ordered Ta0.75Nb0.25C [Cmmm]; BLYP; computed energy band gap 0.00 eV
Cd6Se5Te [R3], uniaxial strain ∥ [0001]: +2%; LDA; average transverse strain -0.631 %
molybdenum(IV) sulfide, nanosheet, biaxial strain ε_∥ = +3%; HSE06; computed minimum direct band gap 1.985 eV
HfSiC2 [P63mc]; PBE; calculated density 7.197 g/cc; average nearest-neighbor distance ⟨d_NN⟩ 1.958 Å; a-axis lattice constant 3.369 Å; c lattice constant 10.83 Å; average of the 4 shortest interatomic distances from the Hf site 2.130 Å
ordered In0.5Al0.5 [R-3m], at p = 8 GPa; PBEsol; volume change -10.36 %
ordered Cd0.5Zn0.5O [P3m1], (0001)-plane biaxial strain: +2%, cell clamped out of plane; PBE; energy relative to the unstrained structure 7.196 meV/atom; mean in-plane stress σ_∥ (positive = tensile) 4.015 GPa
TaCr3Si4 [R3], +1% uniaxial strain along [0001]; PET-OMat-S (machine-learned potential); atomic volume 13.3 Å³ per atom
Cd5Hg2S7 [R3m]; PBEsol; calculated density 5.632 g/cc; average nearest-neighbor distance ⟨d_NN⟩ 2.530 Å; a-axis lattice constant 4.138 Å; c lattice constant 70.83 Å; average of the 4 shortest interatomic distances from the Hg site 2.543 Å
Ti2RuFeO6 [R3]; RPBE; atomic volume 10.8 Å³ per atom
NaBiHf2O6 [Fm-3m]; HSE06@PBE; computed energy band gap 2.45 eV
In2Ga2AlP5 [C222]; PBEsol+D3(BJ) (remark: doubtful: it includes the strain energy of another functional's geometry); formation enthalpy -0.29 eV per atom
MnGa [P2_13]; PBE; atomic volume 14.2 Å³ per atom
AuCuSn2 [P-3m1], [1-100] axis strained by -4.5%, remaining dimensions unchanged; PET-MAD-S 1.6 (machine-learned potential); energy relative to the unstrained structure 15.32 meV/atom; uniaxial stress σ (positive in tension) -5.478 GPa
SrZn2Ge2 [I4/mmm]; r2SCAN; a-axis lattice constant 4.386 Å; c lattice constant 10.54 Å; calculated density 5.960 g/cc; average nearest-neighbor distance ⟨d_NN⟩ 2.719 Å; shortest Zn nearest-neighbour distance 2.583 Å; maximum first-shell Zn–neighbour separation r_max 2.583 Å; vs expt.: a = 4.37, c = 10.61 Å
ferruccite (NaBF4) [Cmcm], +2% biaxial strain in the (001) plane; GW (G0W0 from PBEsol); computed energy band gap 12.57 eV
Ge2N2O [Cmc2_1]; HSEsol; computed energy band gap 4.35 eV
CsInI2 [P-3m1]; MACE-MPA-0 (machine-learned potential); atomic volume 51.6 Å³ per atom
cubic strontium titanium oxide [Pm-3m]; revPBE; computed energy band gap 1.79 eV; vs expt.: band gap 3.3 eV (cubic perovskite, indirect, approximate)
ilmenite-type zinc metastannate [R-3], (10-10)-plane biaxial strain: +1%, cell clamped out of plane; PBEsol; computed minimum direct band gap 1.368 eV; vs expt.: unstrained ZnSnO3 (R-3): band gap 3.7 eV (powder, optical absorption)
BaNaP6 [Cm], +3.38% shear strain between [001] and [010]; LDA; DOS near E_F (about ±0.2 eV) 0.196 states/eV per atom
Ca2ScNbO6 [I4/m]; PBE (remark: doubtful: it includes the strain energy of another functional's geometry); formation enthalpy -3.07 eV per atom
Zn5HgS6 [P3m1], in the Cd5HgS6 lattice; LDA; m_h* (harmonic average over directions) 0.282 m0
kalsilite (KAlSiO4) [P63]; PBE; a-axis lattice constant 5.229 Å; c lattice constant 8.860 Å; calculated density 2.503 g/cc; average nearest-neighbor distance ⟨d_NN⟩ 1.846 Å; vs expt.: a = 5.16, c = 8.69 Å (kalsilite), density 2.617 g/cm³ (kalsilite, hexagonal, 298 K)
Na2AuScF6 [Fm-3m]; PBEsol; calculated density 3.982 g/cc; average nearest-neighbor distance ⟨d_NN⟩ 2.252 Å; a-axis lattice constant 8.752 Å; average of the 6 shortest interatomic distances from the Au site 2.386 Å
Y3ScO6 [P3m1]; HSEsol; computed minimum direct band gap 5.879 eV
Ag3Cl2F [I4/mmm]; SevenNet-0+D3(BJ) (machine-learned potential); formation enthalpy -0.66 eV per atom
PdNi3Si2 [P-3m1]; SevenNet-0 (machine-learned potential); atomic volume 11.8 Å³ per atom
CoFe [Cmmm]; r2SCAN; DOS near E_F (about ±0.2 eV) 0.510 states/eV per atom; mean carrier speed at the Fermi energy 5.532 10⁵ m/s; spin polarization P close to the Fermi level -49.45 %; maximum site-projected spin moment 2.789 μ_B; vs expt.: Fe0.5Co0.5 (B2, Pm-3m): ordered moment 3 μB (for Fe, ordered alloy, approximate value, polarised neutron diffraction)
Al12Sb3PAs8 [Cm]; PBEsol; computed minimum direct band gap 1.288 eV
ZnSn3 [P6_3/mmc]; PBEsol; atomic volume 23.8 Å³ per atom
ordered Sn0.25Si0.75O2 [Cmmm]; r2SCAN; computed energy band gap 4.54 eV
W4Se5Te3 [Cm], +3.6% shear strain between [100] and [010]; PBE+D3(BJ) (remark: doubtful); m_h* (harmonic average over directions) 1.094 m0